[r2SCAN+U+rVV10] HfFe2Se4 (C2/m, #12): maximum on-site magnetic moment = 3.37 Bohr magnetons, μ_0M = 0.00 T, energy of the lowest non-ferromagnetic order relative to the ferromagnetic state = -149 meV per magnetic atom
[r2SCAN+rVV10] CrMn2SbS6 (C2/m, #12) (remark: the magnetic order is undecided): maximum on-site magnetic moment = 4.18 Bohr magnetons, μ_0M = 0.29 T, spin polarization ratio at the Fermi energy (absolute value) = 100 %, energy of the lowest non-ferromagnetic order relative to the ferromagnetic state = 0.0 meV per magnetic atom
[r2SCAN+U] Ni3P2O8 (Cmce, #64) (remark: the magnetic order is undecided): maximum on-site magnetic moment = 1.72 Bohr magnetons, μ_0M = 0.19 T, energy of the lowest non-ferromagnetic order relative to the ferromagnetic state = -3 meV per magnetic atom
[r2SCAN] V2Sc5BeLiN8 (P3m1, #156): maximum on-site magnetic moment = 1.40 Bohr magnetons, μ_0M = 0.00 T, spin polarization ratio at the Fermi energy (absolute value) = 0.00 %, energy of the lowest non-ferromagnetic order relative to the ferromagnetic state = -94 meV per magnetic atom
[r2SCAN] AgPt3O (Pm, #6) (remark: the magnetic order is undecided): maximum on-site magnetic moment = 0.43 Bohr magnetons, μ_0M = 0.08 T, spin polarization ratio at the Fermi energy (absolute value) = 9 %, energy of the lowest non-ferromagnetic order relative to the ferromagnetic state = 0.0 meV per magnetic atom
[r2SCAN+U] TaCo3O6 (R3, #146): maximum on-site magnetic moment = 2.58 Bohr magnetons, μ_0M = 0.00 T, energy of the lowest non-ferromagnetic order relative to the ferromagnetic state = -9 meV per magnetic atom
[r2SCAN+U] Cu2O5S (Fddd, #70): maximum on-site magnetic moment = 0.70 Bohr magnetons, μ_0M = 0.00 T, energy of the lowest non-ferromagnetic order relative to the ferromagnetic state = -10.5 meV per magnetic atom; vs measured: Cu2O5S (monoclinic dolerophanite, C2/m): ordered moment = 0.86 μB (for Cu, 1.5 K, neutron powder diffraction); CuS0.5O2.5 (alloy, C2/m): saturation moment per atom = 0.0575 μB (along b, 1.5 K, neutron diffraction)
[r2SCAN] ZrSc2 (P6_3/mmc, #194): maximum on-site magnetic moment = 0.30 Bohr magnetons, μ_0M = 0.15 T, spin polarization ratio at the Fermi energy (absolute value) = 11 %, energy of the lowest non-ferromagnetic order relative to the ferromagnetic state = 10.5 meV per magnetic atom
[r2SCAN] Pd3Co2Fe (Cmmm, #65): maximum on-site magnetic moment = 3.37 Bohr magnetons, μ_0M = 1.20 T, spin polarization ratio at the Fermi energy (absolute value) = 58 %, energy of the lowest non-ferromagnetic order relative to the ferromagnetic state = 74 meV per magnetic atom
[r2SCAN+U] Li8Mn3Ge4O15 (Cm): maximum on-site magnetic moment = 3.90 Bohr magnetons, μ_0M = 0.00 T, energy of the lowest non-ferromagnetic order relative to the ferromagnetic state = -161 meV per magnetic atom
[r2SCAN+U+rVV10] Co2LiCsSi4O10F2 (C2/m, #12) (remark: the magnetic order is undecided): maximum on-site magnetic moment = 2.63 Bohr magnetons, μ_0M = 0.28 T, energy of the lowest non-ferromagnetic order relative to the ferromagnetic state = 0.0 meV per magnetic atom
[r2SCAN+rVV10] RuNbS4 (R-3m, #166) (remark: the magnetic order is undecided): maximum on-site magnetic moment = 1.19 Bohr magnetons, μ_0M = 0.00 T, spin polarization ratio at the Fermi energy (absolute value) = 0.00 %, energy of the lowest non-ferromagnetic order relative to the ferromagnetic state = -1 meV per magnetic atom
[r2SCAN+rVV10] MnGeS3 (C2): maximum on-site magnetic moment = 4.28 Bohr magnetons, μ_0M = 0.00 T, energy of the lowest non-ferromagnetic order relative to the ferromagnetic state = -83 meV per magnetic atom
[r2SCAN+rVV10] Mn2ZnSiS5 (Cmm2, #35): maximum on-site magnetic moment = 4.09 Bohr magnetons, μ_0M = 0.00 T, energy of the lowest non-ferromagnetic order relative to the ferromagnetic state = -130 meV per magnetic atom
[r2SCAN+U] Rh3GaFeCu3O9 (P3m1, #156) (remark: the magnetic order is undecided): maximum on-site magnetic moment = 3.61 Bohr magnetons, μ_0M = 0.00 T
[r2SCAN] TiCu2Au (Pmmn) (remark: the magnetic order is undecided): maximum on-site magnetic moment = 0.18 Bohr magnetons, μ_0M = 0.00 T, spin polarization ratio at the Fermi energy (absolute value) = 0.00 %, energy of the lowest non-ferromagnetic order relative to the ferromagnetic state = -2 meV per magnetic atom
[r2SCAN] Fe4LaCa3Si4 (P4mm, #99): maximum on-site magnetic moment = 2.53 Bohr magnetons, μ_0M = 0.00 T, spin polarization ratio at the Fermi energy (absolute value) = 0.00 %, energy of the lowest non-ferromagnetic order relative to the ferromagnetic state = -114 meV per magnetic atom
[r2SCAN+rVV10] V2In2Te5 (P6_3mc, #186): maximum on-site magnetic moment = 2.02 Bohr magnetons, μ_0M = 0.18 T, energy of the lowest non-ferromagnetic order relative to the ferromagnetic state = 4 meV per magnetic atom
[r2SCAN+rVV10] TaGaCoS5 (R3m, #160) (remark: the magnetic order is undecided): maximum on-site magnetic moment = 0.32 Bohr magnetons, μ_0M = 0.05 T, spin polarization ratio at the Fermi energy (absolute value) = 65 %, energy of the lowest non-ferromagnetic order relative to the ferromagnetic state = 0.0 meV per magnetic atom
[r2SCAN] Ruddlesden-Popper Mo2Sr3O7: maximum on-site magnetic moment = 0.82 Bohr magnetons, μ_0M = 0.00 T, spin polarization ratio at the Fermi energy (absolute value) = 0.00 %, energy of the lowest non-ferromagnetic order relative to the ferromagnetic state = -135 meV per magnetic atom
[r2SCAN+U] CrSbO4 (P2_12_12, #18): maximum on-site magnetic moment = 2.39 Bohr magnetons, μ_0M = 0.00 T, energy of the lowest non-ferromagnetic order relative to the ferromagnetic state = -6.5 meV per magnetic atom
[r2SCAN] Rh4V3LiSb3Te (P-43m, #215): maximum on-site magnetic moment = 1.57 Bohr magnetons, spin polarization ratio at the Fermi energy (absolute value) = 23 %
[r2SCAN] FeThSi (I4_1md, #109): maximum on-site magnetic moment = 2.33 Bohr magnetons, μ_0M = 0.00 T, spin polarization ratio at the Fermi energy (absolute value) = 0.00 %, energy of the lowest non-ferromagnetic order relative to the ferromagnetic state = -47 meV per magnetic atom
[r2SCAN+U] RhScNiO5 (P-1, #2): maximum on-site magnetic moment = 1.15 Bohr magnetons, μ_0M = 0.00 T, spin polarization ratio at the Fermi energy (absolute value) = 100 %
[r2SCAN+U] V2Cu3O8 (R-3m, #166): maximum on-site magnetic moment = 0.71 Bohr magnetons, μ_0M = 0.00 T, energy of the lowest non-ferromagnetic order relative to the ferromagnetic state = -9 meV per magnetic atom
[r2SCAN+U] Fe8Ti3O16 (Cc) (remark: the magnetic order is undecided): maximum on-site magnetic moment = 3.88 Bohr magnetons, μ_0M = 0.00 T, energy of the lowest non-ferromagnetic order relative to the ferromagnetic state = -59.8 meV per magnetic atom
[r2SCAN+rVV10] GaGeCO6 (P1): maximum on-site magnetic moment = 0.57 Bohr magnetons, μ_0M = 0.00 T, energy of the lowest non-ferromagnetic order relative to the ferromagnetic state = -21 meV per magnetic atom
[r2SCAN] Cu2FeHf (P-1, #2): maximum on-site magnetic moment = 2.24 Bohr magnetons, μ_0M = 0.00 T, spin polarization ratio at the Fermi energy (absolute value) = 0.00 %, energy of the lowest non-ferromagnetic order relative to the ferromagnetic state = -16 meV per magnetic atom
[r2SCAN] Co4GeSi (Pmn21): maximum on-site magnetic moment = 1.16 Bohr magnetons, μ_0M = 0.57 T, spin polarization ratio at the Fermi energy (absolute value) = 40 %, energy of the lowest non-ferromagnetic order relative to the ferromagnetic state = 10 meV per magnetic atom
[r2SCAN+rVV10] Bi3InMnSc (P3m1, #156) (remark: the magnetic order is undecided): maximum on-site magnetic moment = 4.14 Bohr magnetons, μ_0M = 0.28 T, spin polarization ratio at the Fermi energy (absolute value) = 7 %, energy of the lowest non-ferromagnetic order relative to the ferromagnetic state = 0.0 meV per magnetic atom
[r2SCAN] WIrAg2O6 (C2, #5) (remark: the magnetic order is undecided): maximum on-site magnetic moment = 0.42 Bohr magnetons, μ_0M = 0.09 T, spin polarization ratio at the Fermi energy (absolute value) = 100 %, energy of the lowest non-ferromagnetic order relative to the ferromagnetic state = 1 meV per magnetic atom
[r2SCAN+U] V3AuO6 (C2/m, #12) (remark: the magnetic order is undecided): maximum on-site magnetic moment = 1.14 Bohr magnetons, μ_0M = 0.34 T, spin polarization ratio at the Fermi energy (absolute value) = 61 %, energy of the lowest non-ferromagnetic order relative to the ferromagnetic state = 5 meV per magnetic atom